First-principles data

Formula	Symmetry	Case	Method	Remark	Result	measured
Pb6S2SeTe3	C2/m	(001) plane strained biaxially by -0.75%	r²SCAN	-	50th-percentile optical transition energy 2.611 eV; E_strained − E_unstrained 0.805 meV per atom; direction-averaged in-plane stress σ_ip (positive for tension) -0.561 GPa	-
Y3GaO6	Cmc21	+2% biaxial strain in the (001) plane, other dimensions held	HSE06+BSE	-	index of refraction at 589 nm (excitons included) 2.048	-
Cu2Ni3Pt	P-3m1	-	PBEsol	-	density of states within about 0.4 eV of the Fermi energy 1.248 states/eV per atom; spin polarization near the Fermi level -34.41 %; G_H 85.33 GPa; Young's modulus (Voigt–Reuss–Hill average) 225.7 GPa; c11 354.9 GPa; c12 145.2 GPa	-
Al7NiRh2Cu4	C2/m	at the lattice parameters of Ru4Rh2NiAl7	r²SCAN+rVV10	-	density of states within about 0.4 eV of the Fermi energy 0.280 states/eV per atom	-
Sn2As2Se5	P-3m1	-	MACE-MPA-0+D3(BJ) (machine-learned potential)	without LO-TO splitting	ω_max(Γ) 218 cm-1	-
aluminum diboride	P6/mmm	-	r²SCAN	-	unit-cell edge length a 2.994 Å; unit-cell edge length c 3.267 Å; mass per unit volume 3.181 g/cc; ⟨d_NN⟩ 1.945 Å; minimum first-shell coordination distance d_min of Al 2.379 Å; largest Al–ligand distance in the first coordination shell 2.379 Å	a = 3.006, c = 3.254 Å (295 K, powder XRD), density = 3.19 g/cm³ (hexagonal, X-ray)
sulfur	I4/mmm	at a pressure of 1 GPa	HSE06+D3(BJ)	without LO-TO splitting	ω_max(Γ) 781 cm-1	S (Fddd) at ambient pressure: highest zone-centre phonon = 477 cm⁻¹ (the highest of the modes with A_g symmetry, below 20 K, by vibrational spectroscopy)
PdBaBN	P4/nmm	-	PET-OMat-S (machine-learned potential)	-	lowest ω_opt(Γ) (< 0 if imaginary) 82.60 cm-1	-
boron sulfide	P3121	-	MACE-MPA-0+D3(BJ) (machine-learned potential)	-	c44 25.95 GPa; Poisson's ratio (Voigt–Reuss–Hill average) 0.231; polycrystalline P-wave velocity 5.033 km/s; S-wave velocity of the polycrystalline material 2.976 km/s; Debye temperature derived from elastic moduli 375.7 K	-
ordered ZrS0.5Se1.5	P-1	at the lattice parameters of Sn2SSe3	HSE06+D3(BJ)	-	theoretical direct band gap 1.159 eV	-
ZnLuPO	R-3m	-	r²SCAN	-	volume 15.8 A^3/atom	-
CrSnInCl6	P3	+4.5% shear, axes [1-100] and [11-20]	HSE06	-	maximum local spin moment 2.837 μ_B	-
ScCuTe2	I-42d	-	SevenNet-0 (machine-learned potential)	-	volume 31.4 A^3/atom	-
ZnRu	Pm-3m	-	SevenNet-l3i5 (machine-learned potential)	without LO-TO splitting	ω_max(Γ) 171 cm-1	-
BiAcK2S4	P2/m	-	HSE06	-	mass per unit volume 4.561 g/cc; ⟨d_NN⟩ 2.978 Å; unit-cell edge length a 7.384 Å; lattice parameter b 4.278 Å; unit-cell edge length c 7.805 Å; angle β between the conventional lattice vectors a and c 108.4 degrees	-
Co6MoTi	P-6m2	(0001) plane strained biaxially by -2%	r²SCAN	-	unit-cell edge length a 4.937 Å; unit-cell edge length c 4.103 Å; mass per unit volume 9.534 g/cc; ⟨d_NN⟩ 2.399 Å; minimum first-shell coordination distance d_min of Mo 2.469 Å; largest Mo–ligand distance in the first coordination shell 2.525 Å	-